First-principles data

At the PET-OMAD-S (machine-learned potential) level, PdMg (R-3m) shows a volume of 15.5 Å³/atom. Measurements on PdMg (Pm-3m) find a volume of 15.78 Å³/atom (diffraction).

According to r²SCAN, gallium orthotantalate (Cmmm) has a volume of 10.9 Å³/atom.

According to PBEsol, SrPdNi4 (P-6m2) has a volume of 14.8 Å³/atom.

At the PET-OMat-S (machine-learned potential) level, Y2PdZnAl4 (Amm2) shows a volume of 19.1 Å³/atom.

At the vdW-DF-C09 level, alpha-aluminium trifluoride shows a volume of 10.2 Å³/atom. Measurements on it find a volume of 10.90 Å³/atom (diffraction).

At the r²SCAN level, Sr4Sn4AsP3 (Cm) shows a volume of 28.8 Å³/atom.

According to r2SCAN+SOC, LaRu2Si2N (I4/mmm) (+1.5% uniaxial strain along [110]) has a volume of 16.1 Å³/atom.

At the SevenNet-0+D3(BJ) (machine-learned potential) level, Sc4S3O4 (Amm2) shows a volume of 14.0 Å³/atom.